With DFT (r2SCAN), we obtain for Al$_3$InSb$_4$ (No. 215) an atomic volume of 30.8 Å³ per atom.

With HISS+SOC, we obtain for SnZn$_2$La$_2$ (No. 71) an atomic volume of 25.9 Å³ per atom.

With DFT (r2SCAN), we obtain for wurtzite MgTe (P63mc) (-3% uniaxial strain along [11-20], other dimensions held) a lowest optical phonon frequency at Γ (imaginary shown as negative) of 37.93 cm^-1, an average electronic part of the relative permittivity of 4.977 and a n$_{avg}$ (long-wavelength limit, mean over directions) of 2.231.

Calculations on AuLa$_3$S$_6$ (No. 2) with rMGGAC yield a computed direct band gap of 1.462 eV.

With DFT (PBEsol), we obtain for AlGaNP (No. 26) a B$_0$ of 123 GPa.

Calculations on SrAuAg (P-1) with PET-OMAD-S (machine-learned potential) yield an atomic volume of 24.0 Å³ per atom.

With DFT (PBEsol), we obtain for alpha-cristobalite SiO$_2$ an elastic stiffness c33 of 45.32 GPa, an elastic stiffness c44 of 71.09 GPa, a Poisson's ratio (Voigt–Reuss–Hill average) of -0.228, an aggregate compressional wave velocity V$_P$ of 5.492 km/s, a shear sound speed (polycrystalline) of 4.228 km/s and a Debye temperature (elastic) of 546.4 K. In experiments on it, the C33 is 42.4 GPa (Brillouin scattering), the C44 is 67.2 GPa (single crystal, Brillouin scattering), the Poisson's ratio is -0.164 (Hill average of Brillouin-scattering elastic constants) and the Debye temperature is 475 K (α-cristobalite, calorimetric, low-temperature limit, approximate). In experiments on SiO2 (amorphous, vitreous silica), the transverse speed of sound is 3750 m/s (ultrasonics). In experiments on SiO2 (quartz, P3121), the longitudinal speed of sound is 5970 m/s (mean over crystal orientations).

With DFT (r2SCAN), we obtain for Ag$_3$AsSe$_4$ (No. 215) an a-axis lattice constant of 5.935 Å, a density ρ of 5.676 g/cm^3 and an average nearest-neighbor distance ⟨d$_{NN}$⟩ of 2.484 Å.